Computed values

cubic CuMgSn [F-43m] / PW91 / V/N 20.2 Å³ per atom [expt.: volume = 20.09 Å³/atom (diffraction)]
VNI [Cmmm], at 6 GPa / PET-OMat-S (machine-learned potential) / V/N 16.2 Å³ per atom
trigonal CdCuGaO3 [P3m1], under an applied pressure of 12 GPa / r2SCAN / V/N 10.4 Å³ per atom
orthorhombic Ag3Cu3Sn2 [Pmm2] / vdW-DF-C09 / V/N 16.2 Å³ per atom
hexagonal MoN3Ta2 [P-6] / PBE / V/N 11.4 Å³ per atom
VTiSi2 [Cmmm] / MACE-MPA-0 (machine-learned potential) / V/N 13.7 Å³ per atom
monoclinic Ba4FeNiO8 [Pc], (001) in-plane biaxial strain of +0.75% / PBE / V/N 17.2 Å³ per atom
orthorhombic Ge2NbSi2Ti [F222] / PET-MAD-S 1.6 (machine-learned potential) / V/N 15.1 Å³ per atom
rhombohedral Nb2Ru3Ta3 [R-3m], under an applied pressure of 12 GPa / PBE / V/N 16.0 Å³ per atom
Bi2As2Se3Te3 [Cm] / PBE+D3(BJ) / V/N 28.1 Å³ per atom
tetragonal BaCl4Sr [P4/mmm] / LDA / V/N 27.8 Å³ per atom
orthorhombic Ga2InN4Y [Pmmm], under an applied pressure of 5 GPa / PBEsol / V/N 11.5 Å³ per atom
orthorhombic Ca4Mg7Zn [Amm2] / PBEsol / V/N 26.4 Å³ per atom
orthorhombic MoNbSe8W2 [Pmm2] / GFN1-xTB (tight binding) / V/N 18.7 Å³ per atom
cubic Ge2O6ScTa [Fm-3m], under an applied pressure of 3 GPa / MACE-MPA-0 (machine-learned potential) / V/N 13.0 Å³ per atom
orthorhombic InN3ScY [Imm2] / PBEsol / V/N 12.7 Å³ per atom
delta-AlHO2 [Pmn21], under an applied pressure of 10 GPa / PET-OMAD-S (machine-learned potential) (remark: doubtful) / V/N 6.7 Å³ per atom [expt.: AlHO2 (Pmn21) at ambient pressure: volume = 7.05 Å³/atom (diffraction)]
L12 Ni3Pt [Pm-3m] / PBE / V/N 12.3 Å³ per atom
ferroselite (FeSe2), (010) in-plane biaxial strain of +1% / SevenNet-l3i5 (machine-learned potential) / V/N 16.9 Å³ per atom [expt.: unstrained FeSe2 (Pnnm): volume = 16.58 Å³/atom (diffraction)]
orthorhombic AsIn4N3 [Pmm2] / PET-OMat-S (machine-learned potential) / V/N 18.8 Å³ per atom
tetragonal GaSb [P4/mmm] / RPBE / V/N 24.9 Å³ per atom
triclinic Co2O8Sn2Sr [P1] / PBE+U / V/N 17.2 Å³ per atom
cubic Mg2Pb [Fm-3m], +2% [110] uniaxial strain / r2SCAN+D3(BJ) / V/N 26.6 Å³ per atom [expt.: unstrained Mg2Pb (Fm-3m): volume = 26.38 Å³/atom (293 K, diffraction)]
tetragonal AsIn2Sb [P-4m2] / PET-OMAD-S+D3(BJ) (machine-learned potential) / V/N 30.3 Å³ per atom